Simulation summary

With DD-RSH-CAM with spin-orbit coupling, we obtain for Ba2SbH (P4/nmm) a computed band gap of 1.09 eV.
With PBE0, we obtain for Li4Pd5O12 (C2/c) a computed band gap of 3.35 eV.
Calculations on BiPdO2Br (Cmcm) with HSE yield a computed band gap of 2.22 eV.
Calculations on triclinic CoNaGeO₄ (P-1) (spin-restricted) with r²SCAN yield a computed band gap of 2.02 eV.
Calculations on cubic NiRb₂H₆ (Fm-3m) with HSE yield a computed band gap of 4.61 eV.
With GW (G0W0 from r2SCAN), we obtain for BiTeI (P3m1) (start: r²SCAN) a computed band gap of 1.86 eV. In the lab, it shows a band gap of 0.36 eV (trigonal polar layered, optical spectroscopy).
Calculations on orthorhombic PbFeO₄B (Pnma) with HSE yield a computed band gap of 3.58 eV.
Calculations on monoclinic Li₅Ho₃C₇N₁₄ (C2/m) with r2SCAN+rVV10 (remark: 4f levels left out) yield a computed band gap of 2.46 eV.